KYb3F10 (Fm-3m): theory against experiment

Volume: calculated: r2SCAN 13.18 Å³/atom | expt.: 13.34 Å³/atom (diffraction)